SrAt2 (strontium astatide) (P-3m1, #164), at the lattice parameters of CaAt2 / HSE06+D3 / calculated band gap 3.94 eV
Bi2 Ge2 O7 (Fd-3m, #227), uniaxially strained by +1.2% along [001] / HSE06 / calculated band gap 3.79 eV
Al1 Bi1 Hf1 Pt2 Zr1 (I-4, #82), uniaxially strained by +1% along [001] / HSE06 / calculated band gap 1.22 eV
Fe2 Ga2 O5 (P-3m1, #164), non-spin-polarized / vdW-DF-cx / calculated band gap 0.00 eV
orthorhombic BTO, under +4.5% shear between [010] and [100] / LDA / calculated band gap 2.27 eV; vs expt.: BaTiO3 (P4mm): band gap = 3.2 eV (undoped)
Ag1 Hf1 Mg1 Nb1 (P4mm, #99) / HSE06 / calculated band gap 0.00 eV
Al5 Nb1 Ti2 (I4/mmm, #139) / BEEF-vdW / calculated band gap 0.00 eV
Hf4 Se7 Te1 (P3m1, #156), at the lattice parameters of Pt4Se7Te / rVV10 / calculated band gap 0.00 eV
Ag2 Si1 Te3 (Cm, #8) / PBEsol / calculated band gap 0.00 eV
Ag2 Au1 Cs1 S2 (C2/c, #15) / r2SCANh / calculated band gap 2.69 eV
Pb1 Rh1 Sc1 (Pnma, #62) / HSE06 / calculated band gap 0.00 eV
Cu2HgGeSe2Te2 (Amm2), +3.6% uniaxial strain along [100], other dimensions held / GAM / calculated band gap 0.00 eV
Ga6 In1 P4 Sb3 (Cm, #8) / PBEsol / calculated band gap 0.00 eV
Hf3SSe3Te2 (Cm), -0.8% biaxial strain in the (100) plane / r2SCAN+D3(BJ) (remark: doubtful: the gap is so narrow that the bands may be crossed or inverted) / calculated band gap 0.10 eV
Al1 Ga2 N3 (P3m1, #156), (0001) biaxial strain, ε = -1% / GW (G₀W₀@HSE06) / calculated band gap 4.43 eV; vs expt.: Al1 Ga2 N3 (alloy, P63mc): band gap = 4.09 eV (film, photoluminescence peak)
MoWN4 (P-6m2), +3% biaxial strain in the (11-20) plane / PBE0 (remark: doubtful: the step to a band edge, which was taken from another method's bands, may not hold here) / calculated band gap 2.01 eV